When YAl₂Si₂ in P3̄m1, #164 is calculated with DFT (PBEsol), the density of states within about 0.2 eV of the Fermi level is 0.321 states/eV per atom, the Drude plasma energy (mean over directions) is 4.680 eV, the Drude plasma energy (in the basal plane) is 5.604 eV, the Drude plasma energy (along c) is 1.707 eV, the resistivity times mean free path, ρλ (mean over directions) is 17.18 10⁻¹⁶ Ω m² and the resistivity times mean free path, ρλ (in the basal plane) is 12.19 10⁻¹⁶ Ω m². When RuAu in P6̄m2, #187 is calculated with PET-MAD-S 1.6 (machine-learned potential), the energy of formation is 0.50 eV per atom. When rock-salt lithium fluoride ((111) plane strained biaxially by +2%, remaining dimensions unchanged) is calculated with PBEsol0, the calculated band gap is 11.66 eV. Measurements on unstrained LiF (Fm-3m) find a band gap of 14.2 eV (single crystal, direct). We ran MACE-MPA-0 (machine-learned potential) on AlB₂N₂P in P3m1, #156 and found that its shear modulus (Hill average) is 74.20 GPa, its Young's modulus (Hill average) is 198.8 GPa, its elastic constant C11 is 275.2 GPa, its elastic constant C12 is 186.6 GPa, its elastic constant C13 is 124.4 GPa and its elastic constant C33 is 457.4 GPa. We ran PBE0@PBE on RbInTe₂ in I4/mcm, #140 and found that its calculated smallest direct gap is 2.808 eV. We ran PBEsol+D3(BJ) on zinc-blende boron nitride (-3% strain applied along the [110] axis) and found that its calculated smallest direct gap is 8.236 eV. Experiment gives BN (hexagonal (layered), P63/mmc) a smallest direct gap of 6.42 eV (film, 300 K, photocurrent excitation spectroscopy). When lanthanum hexaboride in Pm3̄m, #221 is calculated with TPSS, the density of states within about 0.2 eV of the Fermi level is 0.130 states/eV per atom. We ran WC on zinc-blende ZnTe (under 2 GPa pressure) and found that its hole mass (harmonic mean over directions) is 0.188 m_e. Experimentally, ZnTe (zincblende, F-43m) at ambient pressure has a hole mass of 0.6 m_e.